DFT results

Pd2Ag5 in C2/c; DFT (PBEsol); density of states within about 0.4 eV of the Fermi level 0.299 states/eV per atom; shear modulus (Hill average) 42.83 GPa; Young's modulus (Hill average) 116.6 GPa; Poisson's ratio (Hill average) 0.361; longitudinal speed of sound in a polycrystal 4.201 km/s; transverse speed of sound in a polycrystal 1.959 km/s
MgZnSn6O8, atomically thin sheet; DFT (PBEsol) (remark: doubtful: the cell and its end members may not have kept one structure); energy of mixing from MgSn3O4 and ZnSn3O4 as such sheets 3.063 meV/atom
(101) Hf4FeSi surface in P4/mcc, No. 124, film thickness 4.1 Å; HSE06 hybrid DFT; density of states within about 0.2 eV of the Fermi level 0.633 states/eV per atom
(110) AuAl8 surface in I4/mmm, No. 139, film thickness 12.0 Å; WC; work function 4.5 eV
MgSn4Se5 in C2/m, No. 12, Bi on the Sn site (site 2 of 2), substituted fraction x = 1/12; r2SCAN meta-GGA; lattice constant a 7.216 Å; lattice constant b 4.142 Å; lattice constant c 17.76 Å; change in volume per atom 0.876 %
M-YTaO4 in C2/c, Sr substituting for Ta, 1 in 4; r2SCAN meta-GGA; computed widest gap near the Fermi level 3.012 eV; computed gap between filled and empty levels 0.000 eV [experiment: undoped YTaO4 (C2/c): band gap = 5.0 eV (transmittance)]
Mn8P2Sb5As in Cm, No. 8; DFT (PBEsol); formation energy -0.1 eV/atom
(110) Mn2AlSi surface in P4/mmm, No. 123, film thickness 8.1 Å; HISS; magnetic moment 1.7 μB/atom
CuGeO3 in P21/c, (010) surface, 6.8 Å film; HISS; electron affinity 4.5 eV
Ba2FeBiO6 in I4/mmm, No. 139; HISS (remark: not the ground state); largest spin moment on one atom 3.803 μB
(001) LaZn2In surface in Pmma, No. 51, film thickness 23.0 Å; optB86b-vdW (remark: doubtful: it includes the strain energy of another functional's geometry); surface energy 0.8 J/m2
W5Mo4 in C2/m, (100) surface, 14.1 Å film; HSE06 hybrid DFT; computed band gap 0.0 eV